First-principles data

BEEF-vdW predicts that a neutral Si-on-Ge antisite in GeSi5 [P2/c] (48-atom cell, Ge-rich) (remark: doubtful: it includes the strain energy of another functional's geometry) has a ΔEf of -0.13 eV. HSE06+D3(BJ) gives Zr2Ta2Se7S [No. 164] (middle one of the dopant pairs) a DOS within ~0.4 eV of EF of 0.296 states/eV per atom. PBEsol+DMFT gives Ti4AlN3 [No. 194] a long-time d-shell moment in the paramagnet (maximum over sites) of 0.070 μB and a largest instantaneous d-shell magnetic moment of 1.537 μB. HISS gives a neutral Cu vacancy (next to 5 Al, 6 Cu and 1 Ga) in Cu7GaAl4 [P-1] (24-atom cell) a DOS within ~0.4 eV of EF of 0.181 states/eV per atom. DFT (PBEsol) gives RbCuFCl2 [No. 140] a formation energy from the elements of -1.44 eV atom⁻¹. HSE06 hybrid DFT predicts that P on the Te site in paratellurite (tellurium dioxide) (sublattice concentration 1/8) has a lattice constant a of 4.916 Å, a length of lattice vector c of 7.640 Å, an average nearest-neighbor distance at the 4-coordinate dopant site of 1.541 Å and a relative change in mean atomic volume of -0.239 %. In the lab, TiPt3 (Pm-3m) shows a work function of 5.02 eV (single crystal, (111) face, ultraviolet photoelectron spectroscopy). optB88-vdW predicts that the Ni3Ti-type TiPt3 (0001) surface (4.5 Å slab) has a vacuum work function of 5.70 eV. HSE06 hybrid DFT gives Hf2ZrN [No. 52] a calculated VBM–CBM gap of 0.00 eV. AM05 predicts that a neutral S vacancy in Ti4InN2S [P-6m2] (32-atom cell) has a DOS within ~0.4 eV of EF of 0.569 states/eV per atom. Experimentally, HfSi (Pnma) has a density of 10.28 g/cm³ (X-ray). r2SCAN meta-GGA predicts that HfSi [C2/c] has a lattice constant a of 3.698 Å, a unit-cell parameter b of 9.797 Å, a length of lattice vector c of 3.725 Å, a density ρ of 10.17 g/cm³, a mean nearest-neighbour distance of 2.557 Å and a mean interatomic distance between hafnium and its 7 nearest neighbouring atoms of 2.753 Å. r2SCAN meta-GGA predicts that N substituting for C in RbCuC2 [P42/mmc] (1 in 16) has a substitution energy of -0.62 eV. r2SCAN meta-GGA predicts that a neutral C vacancy defect in Nb2CP [No. 194] (relative to the pure elements, supercell of 32 atoms) has a ΔEf of 1.42 eV. rev-vdW-DF2 predicts that the (010) surface of Cu2CdSiSe3Te [Cm] (12.3 Å film) has a calculated lowest direct band-gap energy E_dir of 0.927 eV. PBEsol+DMFT predicts that Cr on the Mn site in HfMnPd6 [No. 194] (x_Cr = 25%) has a long-time d-shell moment in the paramagnet (maximum over sites) of 4.046 μB and a largest instantaneous d-shell magnetic moment of 4.187 μB. OFR2 predicts that Zr substituting for W in HfNb3WC5 [R3m] (1 in 4) has a DOS within ~0.4 eV of EF of 0.302 states/eV per atom. r2SCAN meta-GGA gives a (10-10) film of Pd2Ga2Al (about 11 Å thick (on the ordered crystal's own axes), with Sn for the outermost Ga) a DOS within ~0.2 eV of EF of 0.404 states/eV per atom. HSE06 hybrid DFT gives the FeNi5 (1 1 0) surface [No. 123] (10.4 Å slab) (remark: doubtful: the run may have ended in a false, metastable or unconverged electronic or spin state) a vacuum work function of 4.30 eV. SG4 gives the AgCu8 (10-11) surface [No. 148] (11.3 Å slab) a DOS within ~0.2 eV of EF of 0.308 states/eV per atom. DFT-LDA predicts that the (100) surface of Ag7Cu2 [C2/m] (13.0 Å film) (remark: doubtful: it includes the strain energy of another functional's geometry) has a surface energy σ of 1.50 J m-2. PBEsol+D3(BJ) predicts that a neutral Ag interstitial in Ag7Sn [Fm-3m] (32-atom cell) (remark: doubtful) has a DOS within ~0.4 eV of EF of 0.306 states/eV per atom. r²SCAN+D3(BJ) gives Hg on the Ga site (site 3 of 4) in Ga4Al3N5P2 [No. 8] (sublattice concentration 1/8) (remark: doubtful) a net spin magnetisation per cell of 0.375 μB and a maximum local spin moment of 0.060 μB. HSE06 hybrid DFT gives the Ta2Mo3 (0001) surface [No. 166] (18.5 Å slab) a calculated VBM–CBM gap of 0.00 eV. MACE-MPA-0 (machine-learned potential) gives a neutral O interstitial in Cu9Al2Ge [No. 123] (relative to the pure elements, supercell of 48 atoms) a ΔEf of -1.30 eV. r²SCAN+rVV10 gives a two-dimensional crystal of hexagonal boron nitride (2-layer stack) a VBM depth below vacuum of 6.07 eV. HSE06 hybrid DFT predicts that Mo2OsTe4 [No. 2] has a calculated VBM–CBM gap of 0.78 eV. HSE06 hybrid DFT gives the AgP3O8 (1 1 0) surface [No. 12] (8.2 Å slab) a calculated VBM–CBM gap of 5.08 eV. MACE-MPA-0 (machine-learned potential) predicts that GdTe2 [P4/nmm] has a V/N of 29.5 A^3/atom. PBEsol+D3 predicts that a neutral P vacancy defect (site 2 of 2) in In8N3P2As3 [No. 6] (periodic cell with 32 atoms) (remark: doubtful) has a net spin magnetisation per cell of 0.004 μB and a maximum local spin moment of 0.001 μB. SOGGA gives the WRuCu2Al6 (0 1 0) surface [No. 38] (8.5 Å slab) a DOS within ~0.2 eV of EF of 0.478 states/eV per atom. DFT (PBEsol) predicts that Hg on the In site in damiaoite (PtIn2) (sublattice concentration 1/16) has a DOS within ~0.4 eV of EF of 0.404 states/eV per atom. DFT (PBEsol) predicts that NaSrAs [No. 216] (remark: doubtful) has a hole effective mass (harmonic mean over directions) of 1.121 m_0. optPBE-vdW gives V3Pd5 [No. 65] a DOS within ~0.4 eV of EF of 1.141 states/eV per atom.